We ran PET-OMat-S (machine-learned potential) on CdMnSSe [R3m, rhombohedral] (remark: not the ground state) and found that its formation energy is -0.45 eV/atom. When MnZnCr3O8 [P63mc] is calculated with PBE+U, the net magnetic moment is 0.85 μB/atom. Experiment gives FeSe2 (Pnnm) a band gap of 0.9 eV. We ran GW (G₀W₀@PBEsol) on marcasite-type FeSe2 [Pnnm] (remark: doubtful: the k-points may have missed a band edge, or a crossing of bands) and found that its calculated band gap is 0.69 eV. We ran AM05 on MoP [P-6m2, hexagonal] (biaxial ε_∥ = +1.2%, (0001) plane) and found that its density of states within about 0.2 eV of the Fermi level is 0.415 states/eV per atom and its mean Fermi velocity is 5.935 10⁵ m/s. We ran r2SCAN on RbMnZn3F9 [P-6c2] and found that its net magnetic moment is 0.36 μB/atom. When MnFePtNi9 [P4mm] (+1.2% shear strain between [110] and [001]) is calculated with PET-OMat-S (machine-learned potential), the energy relative to the unstrained cell is 0.622 meV/atom and the shear stress is 1.459 GPa. We ran PBE0@PBE on GaIn2N3 [P-3m1, trigonal] (biaxial ε_∥ = +0.75%, (10-10) plane) and found that its calculated band gap is 2.18 eV. We ran PBEsol on LiNbS2 [P-6m2, hexagonal] and found that its density is 4.350 g/cm³, its mean distance to the nearest neighbour is 2.468 Å, its lattice constant a is 3.288 Å and its lattice constant c is 26.74 Å. We ran GFN1-xTB (tight binding) on rhombohedral S2W and found that its energy relative to the trigonal prismatic (2H) structure is -1.13 meV/atom. In the lab, unstrained O3W (P4/nmm) shows a volume of 13.83 Å³/atom (diffraction). We ran SevenNet-l3i5 (machine-learned potential) on alpha-O3W [P4/nmm, tetragonal] (biaxial ε_∥ = -2%, (110) plane) and found that its volume is 13.9 Å³/atom. When a sheet of HfPtS4 (+1.5% biaxial strain in its plane) is calculated with PBE, the electron affinity is 5.19 eV. We ran PET-OMat-S (machine-learned potential) on Co3Fe2Ni3 [P-4m2, tetragonal] (biaxial ε_∥ = +0.5%, (001) plane) and found that its energy relative to the unstrained cell is 0.313 meV/atom and its mean in-plane stress, positive in tension is 0.907 GPa. We ran r2SCAN on AuMnSi [F-43m] and found that its density of states within about 0.2 eV of the Fermi level is 0.246 states/eV per atom, its mean Fermi velocity is 9.131 10⁵ m/s, its spin polarisation near the Fermi level is 47.08 % and its largest spin moment on one atom is 4.093 μB. We ran PBE on TiTaSi2 [R-3m] and found that its elastic constant C13 is 121.9 GPa, its elastic constant C33 is 160.5 GPa, its elastic constant C44 is 96.75 GPa, its Drude plasma energy (mean over directions) is 4.383 eV, its Drude plasma energy (in the basal plane) is 4.506 eV and its Drude plasma energy (along c) is 4.126 eV. We ran PBE on SrCaAl4Si4 [P2/m] and found that its volume is 22.0 Å³/atom. When BaF12Fe4Na2 [Cm, monoclinic] is calculated with r2SCAN, the largest spin moment on one atom is 3.690 μB. When AlGa5P6 [Cm] (-1% biaxial strain in the (100) plane) is calculated with PBE, the energy relative to the unstrained cell is 2.607 meV/atom and the mean in-plane stress, positive in tension is -1.894 GPa. We ran PBEsol on HgNa3 [Fm-3m, cubic] (4.5 GPa) and found that its density of states within about 0.2 eV of the Fermi level is 0.387 states/eV per atom and its mean Fermi velocity is 8.320 10⁵ m/s. In experiments on AuBe (P213), the volume is 12.71 Å³/atom (diffraction). We ran PET-MAD-S 1.6 (machine-learned potential) on AuBe [R-3m] (remark: doubtful: it relaxed to a cell whose proportions differ from the given one's by over 8%) and found that its volume is 13.6 Å³/atom. When AlInLi2Te4 [I-4, tetragonal] is calculated with PET-MAD-S 1.6 (machine-learned potential), the formation energy is -0.84 eV/atom. In the lab, ClLi (Fm-3m) at ambient pressure shows a volume of 17.00 Å³/atom (diffraction). When rock salt ClLi [Fm-3m, cubic] (3 GPa) is calculated with LDA, the volume is 14.3 Å³/atom. When SrZrO3 (I4/mcm) is measured, the density is 5.3 g/cm³ (tetragonal perovskite, 1173 K, theoretical density) and a = 5.85, c = 8.295 Å (tetragonal, high-temperature form, above 900 C). We ran PBEsol on tetragonal SrZrO3 [I4/mcm] and found that its density is 5.512 g/cm³, its mean distance to the nearest neighbour is 2.183 Å, its lattice constant a is 5.734 Å, its lattice constant c is 8.314 Å and its shortest distance from Zr to another atom is 2.079 Å. We ran r2SCAN on AlAuGa [F-43m, cubic] (using the CuGaAl cell parameters) and found that its bulk modulus is 230 GPa. We ran PBEsol on β-MgPd3 and found that its density of states within about 0.2 eV of the Fermi level is 0.959 states/eV per atom and its mean Fermi velocity is 3.268 10⁵ m/s.